DFT results

formula & symmetry & system & theory & result & measured \\
\hline
GaMn$_{3}$Y$_{3}$ & Cmcm & - & PBE & a-axis length 4.466 Å; lattice constant b 10.37 Å; length of lattice vector c 12.43 Å & - \\
TaNb2VO10 & Pm & - & r²SCAN & a-axis length 3.951 Å; lattice constant b 3.771 Å; length of lattice vector c 12.67 Å; density 5.083 g/cm^3; conventional-cell β 90.03 deg & - \\
YNaAsBr & R3m & -1% (0001) biaxial strain & LDA & a-axis length 4.082 Å; length of lattice vector c 20.79 Å; density 4.429 g/cm^3; nearest-neighbor distance averaged over all atoms 2.830 Å; min. Y–1NN distance 2.711 Å; longest center-to-vertex distance in the Y coordination polyhedron 3.038 Å & - \\
In5AlAs6 & P-4m2 & at 6 GPa & r²SCAN & a-axis length 4.151 Å; length of lattice vector c 17.62 Å; density 5.746 g/cm^3; nearest-neighbor distance averaged over all atoms 2.530 Å & - \\
CdZnW2O8 & P2 & +2.4% uniaxial strain along [100] & PBEsol & a-axis length 4.954 Å; lattice constant b 5.786 Å; length of lattice vector c 4.971 Å; density 7.851 g/cm^3; nearest-neighbor distance averaged over all atoms 1.898 Å; min. Zn–1NN distance 2.061 Å & - \\
Nb$_{2}$Co$_{4}$O$_{9}$ & P$\bar{3}$c1 & - & PBE+U & a-axis length 5.218 Å; length of lattice vector c 14.27 Å & a = 5.168, c = 14.127 Å (corundum-type trigonal, 300 K, X-ray powder diffraction) \\
ZrHf$_{2}$Se$_{6}$ & P$\bar{3}$m1 & -2.4% (0001) biaxial strain & PBE+D3(BJ) & a-axis length 3.633 Å; length of lattice vector c 18.36 Å; density 7.295 g/cm^3; nearest-neighbor distance averaged over all atoms 2.656 Å; min. Hf–1NN distance 2.650 Å; longest center-to-vertex distance in the Hf coordination polyhedron 2.650 Å & - \\
PdTeSe & P3m1 & -1% (11$\bar{2}$0) biaxial strain & PBE+D3(BJ) & a-axis length 3.894 Å; length of lattice vector c 14.42 Å; density 8.152 g/cm^3; nearest-neighbor distance averaged over all atoms 2.602 Å; min. Te–1NN distance 2.645 Å; longest center-to-vertex distance in the Te coordination polyhedron 2.659 Å & - \\
Ti$_{2}$SrBaO$_{6}$ & P4/mmm & - & PBE & a-axis length 3.982 Å; length of lattice vector c 7.961 Å; density 5.481 g/cm^3; nearest-neighbor distance averaged over all atoms 2.144 Å; min. Ba–1NN distance 2.816 Å; longest center-to-vertex distance in the Ba coordination polyhedron 2.858 Å & - \\
GaInO$_{3}$ & C2/m & - & r²SCAN & a-axis length 11.22 Å; lattice constant b 3.140 Å; length of lattice vector c 6.756 Å; density 6.702 g/cm^3; nearest-neighbor distance averaged over all atoms 1.968 Å; conventional-cell β 104.5 deg & - \\
AlB5P6 & P-62m & at 2 GPa & PBE+D3(BJ) & a-axis length 5.743 Å; length of lattice vector c 6.495 Å; density 2.388 g/cm^3; nearest-neighbor distance averaged over all atoms 1.887 Å; min. Al–1NN distance 2.166 Å; longest center-to-vertex distance in the Al coordination polyhedron 2.166 Å & - \\
Ge$_{8}$SSe$_{3}$Te$_{4}$ & Pm & - & rev-vdW-DF2 & a-axis length 8.790 Å; lattice constant b 4.054 Å; length of lattice vector c 11.58 Å; density 5.477 g/cm^3; nearest-neighbor distance averaged over all atoms 2.629 Å; conventional-cell β 91.16 deg & - \\